Task: estimate the r²SCAN result for Pd$_{2}$Ta$_{5}$ (space group I4/mmm, No. 139).
Answer: E$_{form}$ -0.23 eV/atom

Task: estimate the rMS-RPBEl result for CN$_{3}$Ta$_{2}$W$_{2}$ (space group Pm, No. 6) (remark: doubtful: it includes the strain energy of another functional's geometry).
Answer: E$_{form}$ -0.48 eV/atom

Task: estimate the LDA result for HfTiSi (space group I4/mmm).
Answer: E$_{form}$ -0.79 eV/atom

Measurements on O6PbV2 (Pnma) find a formation enthalpy of -1842 kJ/mol, or -2.121 eV/atom (room-temperature solution calorimetry).
Task: estimate the N12 result for O$_{6}$PbV$_{2}$ (space group C222, No. 21).
Answer: E$_{form}$ -2.04 eV/atom

Task: estimate the SevenNet-0 (machine-learned potential) result for BaN$_{2}$Se$_{4}$SrTa$_{2}$ (space group I4mm, No. 107).
Answer: E$_{form}$ -1.11 eV/atom

Q: What does HSE06 give for BaSc$_{2}$Y (space group P4/mmm, No. 123)?
A: The E$_{form}$ is 0.27 eV/atom.

Q: What does HSE06 give for GaMn$_{3}$N (space group P4/mmm, No. 123) (remark: not the ground state)?
A: The E$_{form}$ is -0.24 eV/atom.

Q: What does r²SCAN give for TiSnPtS6 (space group P3m1) (remark: doubtful: it includes the strain energy of another functional's geometry)?
A: The E$_{form}$ is -0.80 eV/atom.

Task: estimate the GGA-PBEsol result for Sc$_{7}$Sn$_{4}$Zr (space group I-42m, No. 121).
Answer: E$_{form}$ -0.62 eV/atom

Task: estimate the GGA-PBEsol result for AlMoNi$_{2}$ (space group P4/mmm, No. 123).
Answer: E$_{form}$ -0.33 eV/atom

Task: estimate the HSE06 result for MnPbRb$_{2}$S$_{4}$ (space group I-42m, No. 121) (remark: not the ground state).
Answer: E$_{form}$ -0.88 eV/atom

Q: What does r²SCAN give for Al$_{2}$As$_{3}$Ga$_{3}$Sb$_{2}$ (space group Cm, No. 8)?
A: The E$_{form}$ is -0.40 eV/atom.

Q: What does BLYP give for La$_{2}$MgY (space group Fm-3m, No. 225)?
A: The E$_{form}$ is 0.01 eV/atom.

Q: What does LDA give for KPt2Se3 (space group R-3m)?
A: The E$_{form}$ is -0.62 eV/atom.

Q: What does MACE-MPA-0 (machine-learned potential) give for GeInTe$_{2}$ (space group R-3m, No. 166)?
A: The E$_{form}$ is -0.21 eV/atom.

Task: estimate the r2SCAN+rVV10 result for BeCd4S5 (space group I-4m2).
Answer: E$_{form}$ -0.87 eV/atom

Task: estimate the AM05 result for Ni$_{5}$Ta (space group Cmmm, No. 65) (remark: doubtful: it includes the strain energy of another functional's geometry).
Answer: E$_{form}$ -0.25 eV/atom

Q: What does AM05 give for AlGa$_{3}$In$_{2}$NP$_{5}$ (space group Cm, No. 8) (remark: doubtful: it includes the strain energy of another functional's geometry)?
A: The E$_{form}$ is -0.29 eV/atom.

Q: What does MACE-MPA-0 (machine-learned potential) give for AsCa$_{2}$Sb$_{2}$ (space group Immm, No. 71)?
A: The E$_{form}$ is -0.74 eV/atom.

Q: What does RPA@r2SCAN give for BaCoLa$_{2}$ (space group R3m, No. 160)?
A: The E$_{form}$ is 0.11 eV/atom.

Task: estimate the mBEEF result for HfScB4 (space group P6/mmm).
Answer: E$_{form}$ -0.94 eV/atom

Task: estimate the r²SCAN result for As$_{2}$SeTe$_{2}$ (space group Immm, No. 71).
Answer: E$_{form}$ 0.06 eV/atom

Task: estimate the r2SCAN+D4 result for LuSeH (space group P-6m2).
Answer: E$_{form}$ -1.60 eV/atom

Task: estimate the r²SCAN result for AsSScSe$_{3}$ (space group P1, No. 1).
Answer: E$_{form}$ -0.72 eV/atom